C6H18Cl4N2Pd (P-1): calculated and measured properties

Volume
- calculated, r2SCAN+rVV10: 9.93 Å³/atom
- measured: 10.49 Å³/atom (298 K, diffraction)